DFT results

[r2SCAN+U+rVV10] monoclinic MoCu2O5 [C2/m, #12] (remark: the magnetic order is undecided): maximum magnetic moment on an individual atom = 0.70 Bohr magnetons, spontaneous magnetization = 0.11 T, energy advantage of parallel spin alignment over the best alternative arrangement = -6 meV per magnetic atom
[r²SCAN] monoclinic V4CuLi3O12 [C2, #5], (110) surface plane: surface formation energy = 0.5 J/m^2
[diffusion Monte Carlo on cohesion (with LDA's fixed nodes, against r2SCAN)] monoclinic Mg3Se2S [Cc, #9]: DMC correction to E_coh = -0.02 eV atom⁻¹
[r²SCAN] cubic Ga3Co4Ge [Im-3m, #229], (110) surface plane: surface formation energy = 1.4 J/m^2
[r²SCAN] NaCaMgAlSi4O12 [C2]: theoretical VBM–CBM gap = 6.1 eV
[r²SCAN] monoclinic Ga2CoMg [P21/c, #14]: theoretical density = 6.22 g cm⁻³, energy above the lowest-energy combination of other phases = -14 meV atom⁻¹, energy of cohesion = 3.25 eV atom⁻¹, DOS(E_F) = 0.14 per eV per atom
[HSE06] monoclinic CuC2N2H10Cl4 [P21/c, #14]: theoretical VBM–CBM gap = 2.7 eV
[r²SCAN] B33 HfNi [Cmcm]: net magnetization = 0.0 μ_B/atom
[r²SCAN] antiperovskite Mn3ZnN [Pm-3m] (remark: the magnetic order is undecided): spontaneous magnetization = 0.00 T, magnitude of the spin polarization at the Fermi level = 0.00 %, energy advantage of parallel spin alignment over the best alternative arrangement = -1 meV per magnetic atom
[r²SCAN] orthorhombic ZnTiHfN [Cmcm, #63], (150) surface plane: surface formation energy = 1.6 J/m^2
[r²SCAN] SrCa(O2)2 [C2/m]: shear modulus = 25.3 GPa, modulus of elasticity = 69.5 GPa
[r²SCAN] hexagonal Ni13La3B2 [P6/mmm, #191] (remark: not an altermagnet): maximum spin polarization of the current over all directions = 0.00 %, maximum altermagnetic spin splitting = 0.00 eV, mean altermagnetic band splitting = 0.000 eV
[r²SCAN] hexagonal NiZr5Sb3 [P63/mcm, #193]: net magnetization = 0.0 μ_B/atom
[HSE06] calcite-type GaBO3: theoretical direct band gap = 6.26 eV
[r²SCAN] tetragonal Al3Co4Ta [I4/mmm, #139]: theoretical VBM–CBM gap = 0.0 eV
[optB86b-vdW] TeBr [C2/m]: formation energy = -0.2 eV atom⁻¹
[r²SCAN] Dy3Ni6Al2 [Im-3m]: bulk modulus K = 110 GPa
[r2SCAN+rVV10] cubic BeHg3Te4 [P-43m, #215], (110) surface plane: surface formation energy = 0.3 J/m^2
[r²SCAN] Mn2InSn [I4mm]: bulk modulus K = 64 GPa
[r2SCAN+rVV10] RbNa2P [Fm-3m], (210) surface: surface formation energy = 0.5 J/m^2
[r2SCAN+rVV10] monoclinic Bi3LaTe6 [P21/m, #11]: bulk modulus K = 33 GPa
[r²SCAN] Ti3GeO8 [Cmmm]: shear modulus = 125 GPa, modulus of elasticity = 320 GPa
[HSE06] Cu2In2Se3S [C2]: theoretical direct band gap = 0.88 eV, theoretical energy gap including spin-orbit interaction = 0.82 eV [experimental value: CuInSe1.5S0.5 (alloy, I-42d): band gap = 1.1 eV (film, 295 K, optical transmission)]
[r²SCAN] monoclinic IrMn3Sc2 [C2/m, #12] (remark: the magnetic order is undecided): maximum magnetic moment on an individual atom = 3.37 Bohr magnetons, spontaneous magnetization = 0.28 T, magnitude of the spin polarization at the Fermi level = 0.00 %, energy advantage of parallel spin alignment over the best alternative arrangement = -215 meV per magnetic atom
[r²SCAN] orthorhombic Lu2SrO4 [Pnma, #62], (001) surface plane: surface formation energy = 1.1 J/m^2
[G₀W₀@r2SCAN (with r2SCAN's spin-orbit coupling added)] monoclinic SnHgAg2Te3S [Cm, #8]: theoretical G0W0+SOC direct band gap = 0.31 eV, theoretical energy difference between the lowest direct and fundamental quasiparticle gaps (G₀W₀ including spin–orbit coupling) = 0.03 eV
[r²SCAN] TaNb3Ni2 [Fmm2], (011) surface, no spin: surface formation energy = 2.8 J/m^2
[PBEsol against the same mixture relaxed again] orthorhombic Co5Ti [Cmmm, #65], compare: mixture: PBEsol energy relative to the mixture of competing phases = -33 meV atom⁻¹
[PBEsol+DMFT at 600 K with a fixed double counting, paramagnetic] MnFe4 [Fmmm]: energy gap from paramagnetic DMFT = 0.0 eV, largest single-axis instantaneous local moment from dynamical mean-field theory = 3.16 Bohr magnetons, max. long-lived local moment m_z (DMFT, PM phase) = 2.74 Bohr magnetons
[r²SCAN] tetragonal SnCuPt2 [I4/mmm, #139]: shear modulus = 57 GPa, modulus of elasticity = 156 GPa
[r²SCAN] Co3N [P6322]: net magnetization = 0.0 μ_B/atom
[PBEsol] Fe5Ni2 [C2/m] (remark: the magnetic order is undecided): net magnetization = 0.0 μ_B/atom